Simulation summary

Hg3Sm (space group Pm-3m, No. 221)
functional: DFT (r2SCAN)
formation energy: -0.41 eV/atom

Bi5Ca4Li5Na2 (space group I-4, No. 82)
functional: DFT (r2SCAN)
magnetic moment: 0.00 μB/atom

Ba2P2STh (space group P-3m1, No. 164)
functional: an optimally tuned hybrid with spin-orbit coupling
theoretical band gap: 1.27 eV

As2CaIr2 (space group I4/mmm, No. 139), no spin
functional: DFT (r2SCAN)
density: 10.02 g/cm³
cohesive energy: 5.04 eV/atom
states at Fermi level: 0.36 per eV per atom

AgCoP2Se6 (space group C2/c, No. 15)
functional: r2SCAN+rVV10
density: 5.04 g/cm³
energy above competing phases: 17 meV/atom
cohesive energy: 3.35 eV/atom

LiBiS2 (space group R-3m), start: r²SCAN
functional: G0W0 from r2SCAN
least direct gap by G0W0 from r2SCAN: 2.14 eV
excess of the least direct gap over the band gap by G0W0 from r2SCAN: 0.00 eV

Al3CoZr2 (space group P63/mmc, No. 194)
functional: DFT (r2SCAN)
volume: 16.6 Å³/atom

PuSBr (space group Pmmn)
functional: r2SCAN+rVV10
largest atomic moment: 4.74 μB
magnetisation: 0.00 T
lead of parallel spins over the best other order: -3 meV per magnetic atom

K2O12P4Sr (space group I-4, No. 82)
functional: DFT (PBE)
volume: 15.8 Å³/atom
measured: volume 14.83 Å³/atom (diffraction)

BaO6SrTc2 (space group P63/mmc, No. 194)
functional: hybrid DFT (HSE06)
theoretical least direct gap: 3.04 eV
density: 6.42 g/cm³
energy above competing phases: 53 meV/atom

MgO6Pt3 (space group Cmmm, No. 65)
functional: DFT (r2SCAN)
density: 10.46 g/cm³
energy above competing phases: -45 meV/atom
cohesive energy: 4.71 eV/atom

Lu2Te4Yb (space group Cmmm, No. 65)
functional: r2SCAN+rVV10
volume: 31.1 Å³/atom

Na4Fe3O8 (space group R-3m)
functional: r2SCAN+U
density: 3.99 g/cm³
energy above competing phases: 141 meV/atom

N5ScTi2Zr (space group Cm, No. 8)
functional: the RPA on the volume (on PBEsol's orbitals)
volume by the RPA: 12.39 Å³ per atom

Ge4Lu3Pt4 (space group Immm, No. 71)
functional: DFT (r2SCAN)
density: 13.42 g/cm³
energy above competing phases: 50 meV/atom
cohesive energy: 5.66 eV/atom
states at Fermi level: 0.31 per eV per atom

I6LiPdRh (space group Fdd2, No. 43)
functional: r2SCAN+rVV10
magnetic moment: 0.00 μB/atom